DFT results

V2Ti2SiGe3 [No. 42] was studied in TPSS, where its density of states within about 0.4 eV of the Fermi level equals 0.668 states/eV per atom.

Within PBE0@PBE, the (11-20) surface of RbKCl2 [R-3m] (11.3 Å film) is found to have an ionization energy of 7.14 eV.

Within PBEsol+D3(BJ), thortveitite-type indium pyrosilicate (remark: doubtful: it includes the strain energy of another functional's geometry) is found to have a formation energy of -2.32 eV/atom.

A (001)-oriented surface of rock salt zirconium(III) nitride [No. 225] (9.2 Å thin film) was studied in PBE, where its surface energy equals 1.41 J/m2.

Within LDA, a sheet of BN [P-6m2] (3 layers) is found to have a cleavage energy of 0.16 J/m2.

Within PBE, the point defect Mg_Ni in dipotassium nickel tetrafluoride (K2NiF4) [No. 139] (1 in every 4 substituted) is found to have a substitution energy of -5.23 eV.

Within PBEsol, a (100)-oriented surface of Ga2InAs3 [No. 44] (8.2 Å thin film) is found to have a mean distance to the nearest neighbour of 2.480 Å, a distance between the film's outermost nuclei of 6.805 Å and a shortest distance between two atoms of 2.440 Å.

The neutral point defect C_i in 15R-carborundum (cell size N_atoms = 40) was studied in PBEsol, where its largest shift of a host atom equals 0.612 Å.

A (110)-oriented surface of ScNaCs2I6 [No. 225] (12.6 Å thin film) was studied in PBEsol, where its mean distance to the nearest neighbour equals 3.087 Å, its distance between the film's outermost nuclei equals 12.28 Å and its shortest distance between two atoms equals 2.762 Å.

Within PBE, Co4Si3Ge [No. 146] is found to have a density of 7.239 g/cm³, a mean distance to the nearest neighbour of 2.331 Å, a lattice constant a of 6.323 Å, a lattice constant c of 7.803 Å, a mean distance from Si to its 13 nearest neighbours of 2.571 Å and a mean distance from Ge to its 13 nearest neighbours of 2.588 Å.

NbS2Br2 [No. 12] was studied in PBE+D3(BJ), where its formation energy equals -1.04 eV/atom.

Within PBEsol, a (11-20)-oriented surface of SnGe2Se3 [No. 156] (4.0 Å thin film) is found to have a surface energy of 0.26 J/m2.

A (010)-oriented surface of CuMg2 [No. 70] (6.7 Å thin film) was studied in PET-MAD-S 1.6 (machine-learned potential), where its surface energy equals 1.13 J/m2.

A (11-20)-oriented surface of AlGaSb2 [No. 156] (11.0 Å thin film) was studied in PBE, where its surface energy equals 0.43 J/m2.

As measured, GaS (3-layer polytype, R-3m) has a band gap of 2.55 eV (film, room-temperature photoluminescence). Within PBE0@PBE, an ultrathin sheet of gallium monosulfide (GaS) [No. 166] (1-layer slab) is found to have a calculated smallest direct gap of 4.167 eV.

Within PBEsol, GaScO3 [No. 12] is found to have an elastic Debye temperature of 551.1 K.